Simulation summary

[DFT (PBEsol)] KBiCrO3 (Imm2, No. 44): formation energy from the elements = -1.26 eV/atom
[MACE-MPA-0 (machine-learned potential)] Zn2ZrTiO6 (R-3, No. 148), R-3 order with 100% unlike pairs: formation energy from the elements = -2.57 eV/atom
[MACE-MPA-0+D3(BJ) (machine-learned potential)] alpha-PbO2-type germanium(IV) oxide (Pbcn, No. 60): formation energy from the elements = -1.86 eV/atom [lab value: GeO2 (P3221): formation enthalpy = -554.6 kJ/mol (powder, 298 K, fluorine combustion calorimetry)]
[r2SCAN meta-GGA] ScNiP (Pnma, No. 62) (remark: doubtful: it includes the strain energy of another functional's geometry): formation energy from the elements = -1.28 eV/atom